monoclinic B4C (Cm)
functional: LAK
calculated band gap: 3.50 eV
observed: B4C (icosahedral, R-3m): band gap = 2.0 eV

LiCrGe2O6 (P21/c)
functional: r²SCAN0
calculated band gap: 6.23 eV

1T-FeI2, r2SCAN+U+rVV10 relaxed structure
functional: mBJ
calculated band gap: 1.13 eV

Ba3V2O8 (R-3m)
functional: PBE0
calculated band gap: 6.27 eV
observed: band gap = 3.8 eV (powder, diffuse reflectance)

skutterudite RhAs3
functional: vdW-DF2
calculated band gap: 0.00 eV

CsB3O5 (P212121)
functional: r²SCAN+D3
calculated band gap: 6.18 eV
observed: optical gap = 7.42 eV (absorption edge)

skutterudite Fe4CeP12
functional: DFT-HSE06
calculated band gap: 0.00 eV
observed: band gap = 0.13 eV (filled skutterudite, single crystal, fit to activated behaviour)

M'-type TaYO4, with r2SCAN cell and atomic positions
functional: B3LYP
calculated band gap: 6.01 eV
observed: optical gap = 5.1 eV (at an unstated temperature, from absorption and luminescence, on a powder)

NaYbP2S6 (P-1), on the r2SCAN structure
functional: DFT-HSE06
calculated band gap: 1.41 eV

LBO (LiB3O5) (Pna21)
functional: BEEF-vdW
calculated band gap: 6.63 eV
observed: band gap = 7.75 eV (298 K, direct)

Cs2Cd3Te4 (Ibam)
functional: HSE06+D3
calculated band gap: 2.57 eV
observed: band gap = 2.45 eV (direct)

2-MnP4 (P-1), with r2SCAN cell and atomic positions
functional: r²SCANh
calculated band gap: 1.31 eV
observed: MnP4 (monoclinic 8-layer (8L), C2/c): band gap = 0.28 eV (single crystal, thermal gap, twice the resistivity activation energy, resistivity vs temperature)

hexagonal ZnCaOS (P63mc), with r2SCAN cell and atomic positions
functional: r²SCAN0
calculated band gap: 5.09 eV
observed: band gap = 4.27 eV (powder, diffuse reflectance)

pyrite-type MnSe2 (Pa-3), on the r2SCAN structure
functional: PBEsol with its own U and V
calculated band gap: 0.97 eV

demicheleite-(I) (BiSI) (Pnma)
functional: r²SCAN, corrected for spin-orbit coupling
calculated band gap: 1.32 eV
observed: optical gap = 1.56 eV (light polarised E parallel to c)

RbClO3 (R3m)
functional: HSE06+D3
calculated band gap: 7.01 eV

monoclinic P2Se5 (P21/c)
functional: DFT-HSE06
calculated band gap: 2.41 eV

β-HfB2O5
functional: HSE06, corrected for spin-orbit coupling
calculated band gap: 6.30 eV

RbOs2O6 (Fd-3m)
functional: BLYP
calculated band gap: 0.00 eV
observed: band gap = 0 eV (a metal, no gap)

rhombohedral BiI3
functional: PBE0
calculated band gap: 3.88 eV
observed: band gap = 1.7 eV

orthorhombic Sb2Se3 (Pnma), on the r2SCAN+rVV10 structure
functional: B3LYP
calculated band gap: 1.79 eV
observed: band gap = 1.2 eV (300 K)

CsLiSO4 (Pnma)
functional: HSEsol
calculated band gap: 7.09 eV

tetragonal CuLaOTe (P4/nmm)
functional: DFT-PBEsol
calculated band gap: 1.07 eV
observed: band gap = 2.31 eV (P4/nmm, 298 K, bulk)

PbCl2-type SnCl2, at the r2SCAN+rVV10 geometry
functional: G₀W₀@r²SCAN
calculated band gap: 4.81 eV
observed: band gap = 3.9 eV